Simulation summary

Co5NiS8 (cobalt nickel sulfide) [F-43m], Au_Ni center, 1/4 substitution; r2SCAN; near-Fermi-level density of states (DOS, window half-width ≈ 0.4 eV): 0.574 states/eV per atom
Rb2SrSnTe4 (rubidium strontium tin telluride) [I-42m], (001) surface, film thickness 15.9 Å; HSE06; conduction band minimum below the vacuum level: 3.88 eV
FeRuPd6Ni4 [C2/m]; HSE06; net magnetization: 1.00 Bohr magnetons per atom
wurtz-stannite Ag2CdSiS4, Zn_Ag center, 1/8 substitution; r2SCAN+rVV10; calculated maximum bandgap in the neighbourhood of the Fermi energy: 1.393 eV; calculated ε(lowest unoccupied) − ε(highest occupied): 0.000 eV [expt.: undoped Ag2CdSiS4 (Pmn21): band gap 2.56 eV (powder, diffuse reflectance)]
AuAgIn intermetallic [P4/nmm]; r2SCAN; near-Fermi-level density of states (DOS, window half-width ≈ 0.2 eV): 0.317 states/eV per atom
ordered Hf0.5Ti2.5VN2 [Pm], N_i^{0} center, supercell size: 36 atoms; r2SCAN; largest host-atom relaxation distance: 0.132 Å
TiTaGe (titanium tantalum germanide) [I4/mmm]; PET-OMat-S (machine-learned potential); isotropic shear modulus μ (Hill approximation): 33.87 GPa; E_VRH: 94.14 GPa; elastic stiffness c11: 168.3 GPa; elastic stiffness c12: 163.8 GPa; elastic stiffness c13: 82.12 GPa; elastic stiffness c33: 292.2 GPa
In3GaV4O16 [C2]; SCAN+rVV10 (remark: doubtful: it includes the strain energy of another functional's geometry); excess enthalpy over a mechanical mixture of P2/c InVO4 and P2/c GaVO4: 12.59 meV atom⁻¹